Simulation summary

Q: What does PBEsol+D3 give for orthorhombic BiIO2Sr (#63) (-1% uniaxial strain along [100])?
A: The mean electron effective mass is 0.52 m_e.

Task: estimate the HSE06@PBE result for tetragonal tungstic oxide (WO3) (#113).
Answer: calculated band gap 2.71 eV
When WO3 (monoclinic) is measured, the band gap is 2.6 eV (approximate value).

Q: What does HSE06@PBE give for orthorhombic ordered Si0.5Ge0.5C7 (#44) (+3% biaxial strain in the (001) plane, other dimensions held)?
A: The calculated band gap is 2.63 eV.

Q: What does EAM (force field) give for cubic elemental iron (Fe) (#225)?
A: The volume is 12.2 Å³/atom.
In experiments on Fe (Im-3m), the volume is 11.70 Å³/atom (8 K, diffraction).

Task: estimate the PBEsol result for HfTi2SiO8 (Pmm2) (on the lattice of HfTi2GeO8).
Answer: lowest optical phonon at the zone centre (negative if imaginary) -102.6 cm⁻¹, mean electronic relative permittivity 5.245 and long-wavelength refractive index (mean over directions) 2.290

Task: estimate the PBEsol result for trigonal Cd2MgS4Zn (#156) (remark: without LO-TO splitting).
Answer: highest zone-center phonon frequency 370 cm-1

Task: estimate the EAM (force field) result for cubic AuNi3 (#221).
Answer: volume 12.4 Å³/atom

Q: What does r2SCAN give for monoclinic ordered PdSi0.25Ge0.75 (#6) (at 5 GPa)?
A: The density of states within about 0.2 eV of the Fermi level is 0.231 states/eV per atom.

Q: What does LDA (VWN) give for trigonal Ir2Si3 (#164)?
A: The density of states within about 0.2 eV of the Fermi level is 0.238 states/eV per atom.

Task: estimate the HSE06@PBE result for rock-salt caesium chloride.
Answer: calculated band gap 6.17 eV
Experimentally, CsCl (Pm-3m) has a band gap of 8.3 eV.

Task: estimate the PBE result for trigonal AsCaPRe2 (#156) (at 4 GPa).
Answer: density of states within about 0.2 eV of the Fermi level 0.487 states/eV per atom

Task: estimate the r2SCAN result for orthorhombic ordered TiGe0.5Si1.5 (#21) (+0.75% uniaxial strain along [001]).
Answer: volume 14.5 Å³/atom

Q: What does r2SCAN give for rhombohedral ordered Cd0.5Zn0.5S (#160)?
A: The energy relative to the P-4m2 order is 16.89 meV/atom.

Q: What does revPBE give for KZnP (P63/mmc) (+2% biaxial strain in the (0001) plane, other dimensions held)?
A: The energy relative to the unstrained cell is 7.527 meV/atom and the mean in-plane stress, positive in tension is 2.284 GPa.

Task: estimate the PBE result for monoclinic Al2N3Sc (#8).
Answer: volume 11.8 Å³/atom

Task: estimate the PBEsol result for hexagonal RhRu3 (#187).
Answer: density 12.61 g/cm³, mean distance to the nearest neighbour 2.621 Å, lattice constant a 2.690 Å, lattice constant c 8.531 Å and mean distance from the Rh site to its 12 nearest neighbours 2.682 Å

Task: estimate the r2SCAN result for rhombohedral ordered W0.75Mo0.25 (#166) (+1% biaxial strain in the (0001) plane).
Answer: strain normal to the (0001) plane -0.804 %

Task: estimate the PBE result for orthorhombic GeO8Si2Sn (#65).
Answer: lattice constant a 6.207 Å, lattice constant b 6.371 Å, lattice constant c 5.785 Å, density 5.452 g/cm³ and mean distance to the nearest neighbour 1.840 Å

Task: estimate the AM05 result for WC-type NbN (P-6m2).
Answer: formation energy -1.49 eV/atom
Experimentally, NbN (phase not stated) has a formation enthalpy of -236.4 kJ/mol, or -1.225 eV/atom (298.15 K).

Task: estimate the PET-OMAD-S (machine-learned potential) result for rhombohedral GeMo3Ta3Zn (#146).
Answer: bulk modulus 204 GPa

Task: estimate the PBE result for monoclinic GeN4Si2 (#9) (-0.8% uniaxial strain along [100]).
Answer: longest distance from Si to its first shell of neighbours 1.786 Å and mean transverse strain 0.276 %

Task: estimate the GW (G0W0@PBE) result for MgZnO2 (R-3m) (-1.5% biaxial strain in the (0001) plane).
Answer: calculated band gap 5.01 eV
Experimentally, Mg0.5Zn0.5O (alloy) has a band gap of 4.5 eV (film).

Task: estimate the MACE-MPA-0+D3(BJ) (machine-learned potential) result for HfGe2SiO8 (Cmmm) (+3.6% uniaxial strain along [010]).
Answer: energy relative to the unstrained cell 16.83 meV/atom and uniaxial stress, positive in tension 14.41 GPa

Task: estimate the PBE result for CoO2Pd delafossite (+2.4% uniaxial strain along [11-20]).
Answer: volume 10.7 Å³/atom